Computed values

Crystal  Symmetry  Case  measured  Method  Remark  Result
InAgBa2O4  No. 123  -  -  DFT (r2SCAN)  -  net magnetic moment 0.00 μB/atom
Ti2LuN2  No. 71  (001) slab  -  DFT (PBEsol)  -  surface energy 1.96 J/m2
Ni3Sn-type SnMn3  -  (10-10) slab  -  DFT (r2SCAN)  -  adsorption energy of O by r2SCAN -1.58 eV; adsorption energy of C by r2SCAN 1.73 eV; adsorption energy of C less that of O by r2SCAN 3.31 eV
Ag6Pd9CsS2  No. 147  -  -  DFT (r2SCAN)  the magnetic order is undecided  largest atomic moment 0.09 μB; magnetisation 0.03 T; size of the spin polarisation at Fermi level 22 %; lead of parallel spins over the best other order 1 meV per magnetic atom
Ca3TeSe2  No. 194  -  -  r2SCAN+rVV10  -  density 4.04 g/cm³; energy above competing phases 26 meV/atom; cohesive energy 4.60 eV/atom
IrCo5Ta2  No. 123  -  -  DFT (r2SCAN)  -  largest atomic moment 1.39 μB; magnetisation 0.43 T; size of the spin polarisation at Fermi level 79 %; lead of parallel spins over the best other order 10.9 meV per magnetic atom
Ga2MgSiP4  No. 121  -  -  QSGW with the vertex  -  band gap by QSGW with the vertex 2.50 eV; least direct gap by QSGW with the vertex 2.50 eV
Lu15AgTi16O56  C2/m  -  -  DFT (r2SCAN)  -  formation energy -3.48 eV/atom
Be3GePN5  No. 5  -  -  DFT (r2SCAN)  -  shear modulus 179 GPa; Young's modulus 425 GPa
TaZr3C4  No. 221  -  -  DFT (LDA)  -  shear modulus 202 GPa; Young's modulus 487 GPa
HfCd6O8  No. 225  -  -  DFT (r2SCAN)  -  net magnetic moment 0.00 μB/atom
AuAg2F  No. 160  -  -  DFT (r2SCAN)  -  net magnetic moment 0.00 μB/atom
Zr4Mn3Fe3Si2  P-6m2  -  -  DFT (r2SCAN)  -  gain of a non-collinear order over the lowest collinear one 0.0 meV per magnetic atom; gain of a non-collinear order with the crystal held 0.0 meV per magnetic atom; gain of a non-coplanar order over the lowest flat or collinear one 0.0 meV per magnetic atom; gain of the lowest order found, collinear or not, over the try's own 0.0 meV per magnetic atom; net moment per magnetic atom with spins free to turn 0.92 μB; magnetisation with spins free to turn 0.35 T
InLa4RbTe4  No. 10  (10-2) slab  -  r2SCAN+rVV10  -  surface energy 0.55 J/m2
tetragonal Rh2CuO4  -  -  -  r2SCAN+U  -  net magnetic moment 0.14 μB/atom
Al2FeWSi2  No. 22  -  -  DFT (r2SCAN)  -  formation energy -0.16 eV/atom
SiCl2  Pnma  -  -  r2SCAN+rVV10  -  shear modulus 7 GPa; Young's modulus 18 GPa
Os3CoY2Si4  No. 134  -  -  DFT (r2SCAN)  -  net magnetic moment 0.00 μB/atom
S phase (Al2CuMg)  -  -  formation enthalpy -0.164 eV per atom  DFT (r2SCAN)  -  formation energy -0.19 eV/atom
CsSi3BP4  No. 12  -  -  vdW-DF-cx  -  density 2.87 g/cm³; energy above competing phases 52 meV/atom
Ni4Tb3P4  No. 71  -  -  DFT (r2SCAN)  -  shear modulus 91 GPa; Young's modulus 225 GPa
Mo3Gd25O48  No. 148  -  -  DFT (r2SCAN)  -  volume 14.2 Å³/atom
SnPtO4  No. 62  -  -  r2SCAN+rVV10  -  volume 11.7 Å³/atom
BeSe  C2/m  -  BeSe (sphalerite, F-43m): density 4.315 g/cm³; BeSe (zincblende, F-43m): smallest direct gap 5.5 eV (direct gap at zone centre)  r2SCANh  -  calculated least direct gap 1.71 eV; density 3.75 g/cm³